Computed values

Compound & Space group & observed & Method & Mean atomic volume [Å^3/atom] \\
\hline
Al2 Ni1 Rh4 Zn1 & P4/mmm & - & r2SCAN & 13.1 \\
Cl1 Cs1 H1 Rb1 & R3m & - & r2SCAN+rVV10 & 33.5 \\
Nb6 Ni1 Ru1 & Pm-3 & - & r2SCAN & 16.7 \\
YHf2Co3 & P4/mmm & - & r2SCAN & 16.9 \\
K2 O6 Pb1 Rh2 & C2/m & - & r2SCAN & 14.7 \\
O5 Sc2 V1 & Pna2$_{1}$ & O5 Sc2 V1 (I-4): volume = 11.08 Å³/atom (296 K, diffraction) & r2SCAN+U & 11.0 \\
Li2Tl3MoF9 & P-3m1 & - & r2SCAN+U & 14.9 \\
Ag1 Au2 Cs6 I3 & C2/m & - & r2SCAN+rVV10 & 52.0 \\
Au1 Co2 Cu1 Pt4 & P4mm & - & r2SCAN & 14.1 \\
At3 Sc2 & C2/m & - & r2SCAN+rVV10 & 36.6 \\
Ag1 La1 Ni1 P2 & P4/nmm & - & r2SCAN & 17.5 \\
Mg1 Y1 Zn4 & F-43m & - & r2SCAN & 17.6 \\
Ga6 Mg1 Zn2 & C2/c & - & r2SCAN & 18.0 \\
Sr4Sn2Bi5 & P2/m & - & r2SCAN+rVV10 & 34.3 \\
Hf3 In2 Pd4 & P-3m1 & - & r2SCAN & 18.0 \\
Ag1 Ba4 Cu1 O6 & Cmcm & - & r2SCAN & 17.7 \\